1. NdZn2 in Imma: r²SCAN ΔEf -0.41 eV/atom
2. Ti3C2N in P-3m1: r²SCAN ΔEf -1.34 eV/atom
3. Rb2MnCl4 in I4/mmm: r2SCAN+rVV10 ΔEf -2.08 eV/atom
4. K4V2O7 in P1: r²SCAN ΔEf -2.47 eV/atom
5. CrTiSiO5 in C2/c: r2SCAN+U ΔEf -2.90 eV/atom
6. V5Si3N in P63/mcm: r²SCAN ΔEf -0.78 eV/atom
7. Cs2MgI4 in P21/m: r2SCAN+rVV10 ΔEf -1.56 eV/atom
8. KAlSi3O8 in C2: r2SCAN0 ΔEf -3.11 eV/atom [experiment: KAlSi3O8 (sanidine, C2/m): formation enthalpy = -3793 kJ/mol (single crystal, 298 K)]
9. KN3 in P3121: PBE0 ΔEf -0.04 eV/atom [experiment: KN3 (I4/mcm): formation enthalpy = -1.7 kJ/mol, or -0.004405 eV/atom (298 K, tabulated standard enthalpy of formation)]
10. RbBrF4 in I4/mcm: r²SCAN ΔEf -1.74 eV/atom
11. Ba2Ge in Pnma: PBE ΔEf -0.51 eV/atom
12. LiAlV4O6 in P2/m: r2SCAN+U ΔEf -2.37 eV/atom
13. Li3Bi in R-3m: r²SCAN ΔEf -0.56 eV/atom [experiment: Li3Bi (Fm-3m): formation enthalpy = -55.5 kcal/mol (298 K)]
14. InSnTe in R-3m: r2SCAN+rVV10 ΔEf -0.28 eV/atom
15. BaZnBr4 in P-421c: r²SCAN ΔEf -1.79 eV/atom
16. Cr3GeO6 in P312: r2SCAN+U ΔEf -2.16 eV/atom
17. VWRe2B4 in Pmm2: r²SCAN ΔEf -0.42 eV/atom
18. Mn2Ni4SnGe in R-3m: r²SCAN ΔEf -0.26 eV/atom
19. Na3As-type Rb3As in P63/mmc, no spin: PBE ΔEf -0.26 eV/atom
20. Li4CoO3(O2) in C2/m: r2SCAN+U ΔEf -1.61 eV/atom
21. LiMnGeF7 in P-3: r2SCAN+rVV10 ΔEf -2.89 eV/atom
22. Sr2NiRuO6 in I4/m: r2SCAN+U ΔEf -2.08 eV/atom
23. Ti2AgAl in P4/mmm: optB86b-vdW ΔEf -0.17 eV/atom
24. Ba2FeZrO6 in Fm-3m: r2SCAN+U ΔEf -2.90 eV/atom